Calculated properties

With r2SCAN+D3(BJ), we obtain for Ba2Ca2O2SeTe (space group P3m1, #156) a theoretical band gap Eg of 2.64 eV.

With mBJ, we obtain for ordered Mg0.75Zn0.25O (space group Cmmm, #65) (ε_biax = -1% in the (001) plane) a theoretical band gap Eg of 5.40 eV.

With AM05, we obtain for BaSr2Tl3S3Cl3 (space group Cm, #8) (ε_biax = -1% in the (001) plane) a theoretical band gap Eg of 2.73 eV.

With ωB97X, we obtain for magnesium metagermanate ilmenite a theoretical band gap Eg of 11.22 eV. As measured, MgGeO3 (Pbca) has an optical gap of 5.68 eV (polycrystal, 295 K, diffuse reflectance).

With DFT-HSE06, we obtain for SnGeSSe (space group R3m) (at 0.5 GPa) a theoretical band gap Eg of 0.50 eV.

Calculations on MgAg2Te2 (space group P-3m1, #164) with r2SCANh yield a theoretical band gap Eg of 1.49 eV.

With BLYP+D3(BJ), we obtain for BN (boron nitride) (space group F-43m, #216) (ε_biax = -0.5% in the (111) plane) a theoretical band gap Eg of 4.90 eV. Experiment gives unstrained BN (cubic, F-43m) a band gap of 6.1 eV.

With sX-LDA, we obtain for InB2P2Sb (space group P3m1, #156) a theoretical band gap Eg of 0.00 eV.

With rev-vdW-DF2, we obtain for Ca3In2Al (space group Cmmm, #65) (lattice parameters set to Ca3In2Sn values) a theoretical band gap Eg of 0.00 eV.

With WC, we obtain for AlBN2 (space group P-4m2, #115) (shear strain of +2.25% between the [100] and [001] directions) a theoretical band gap Eg of 2.95 eV.

Calculations on YSH (space group P-6m2, #187) (ε_biax = -1.6% in the (11-20) plane) with DFT-HSE06 yield a theoretical band gap Eg of 2.40 eV.

With DFT (LDA), we obtain for Ta2CrIr (space group P4/mmm) (at 8 GPa) a theoretical band gap Eg of 0.00 eV.

With DFT-PBEsol, we obtain for Cu3In2 (space group C2/m) a theoretical band gap Eg of 0.00 eV.

Calculations on In2AlN3 (space group P-3m1, #164) (-2.4% equibiaxial strain in (0001), other strain components zero) with r2SCAN0 yield a theoretical band gap Eg of 3.69 eV.

With AM05, we obtain for TiNi5 (space group Cmmm) a theoretical band gap Eg of 0.00 eV.

With DFT-PBEsol, we obtain for In3Al2As3Sb2 (space group R3m, #160) (+3% equibiaxial strain in (10-10), other strain components zero) a theoretical band gap Eg of 0.00 eV.

With mBEEF, we obtain for Ag2Cu2TiTe4 (space group I-42m, #121) (ε_biax = +0.75% in the (001) plane) a theoretical band gap Eg of 1.15 eV.

Calculations on Sn2Zn2S3Se (space group P3m1, #156) with DFT-HSE06 yield a theoretical band gap Eg of 1.00 eV.

With r2SCAN+D4, we obtain for Ba2LiO2Br (space group R-3m, #166) a theoretical band gap Eg of 3.28 eV.

With PBE0, we obtain for Li4HgP2 (space group R-3m, #166) a theoretical band gap Eg of 1.73 eV.

With RS-DDH, we obtain for zinc-blende cadmium(II) telluride (space group F-43m, #216) a theoretical band gap Eg of 1.30 eV. Measurements on it find a band gap of 1.5 eV (bulk).

With HISS, we obtain for emplectite (CuBiS2) a theoretical band gap Eg of 1.60 eV. Measurements on it find a band gap of 1.65 eV (approximate value).

With DD-r2SCANH, we obtain for KI2 (space group P-1, #2) a theoretical band gap Eg of 3.04 eV.

With TM, we obtain for RuGe (space group Pm-3m) a theoretical band gap Eg of 0.00 eV. Experiment gives RuGe (B20 cubic, P213) a band gap of 0.15 eV (ceramic, electrical resistivity).